DFT results

| formula | space group | system | method | remark | result | expt. |
|---|---|---|---|---|---|---|
| ScCd$_{3}$ | P6$_{3}$/mmc, hexagonal | substitutional tantalum on the scandium site ($\mathrm{Ta_{Sc}}$), sublattice concentration 1/6 | optB88-vdW | - | density of states within about 0.4 eV of the Fermi level 0.590 states/eV per atom | - |
| Pb2Ge5Si5 | P3m1 | neutral H interstitial, 36-atom cell | r²SCAN | - | largest shift of a host atom 0.463 Å | - |
| GeBi2Te4 | - | neutral Ge vacancy in a sheet, under +1% of biaxial strain in its plane, 28-atom cell | PBEsol | - | calculated widest gap near the Fermi level 0.296 eV; calculated gap between filled and empty levels 0.000 eV | - |
| GaAl2N2As | P21 | (100) surface, 10.3 Å film | HSE06@PBE | - | electron affinity 3.61 eV | - |
| (001) LiAg surface | I4$_{1}$/amd, tetragonal | 4.5 Å slab | PBEsol+D3 | doubtful: it includes the strain energy of another functional's geometry | surface energy 1.09 J/m² | - |
| nickel phosphorus triselenide | - | ultrathin sheet | optB86b-vdW | not the ground state | calculated band gap 0.00 eV | - |
| gold | - | - | SevenNet-l3i5 (machine-learned potential) | - | longitudinal speed of sound in a polycrystal 2.904 km/s; transverse speed of sound in a polycrystal 0.739 km/s; elastic Debye temperature 95.56 K | longitudinal speed of sound 3.24 km/s (approximate), transverse speed of sound 1.19 km/s (polycrystal), Debye temperature 170 K (fcc, 298 K) |
| RuNiAl$_{4}$ | R$\bar{3}$m, rhombohedral | substitutional copper on the ruthenium site ($\mathrm{Cu_{Ru}}$), sublattice concentration 1/4 | PBEsol | - | density of states within about 0.4 eV of the Fermi level 0.458 states/eV per atom | - |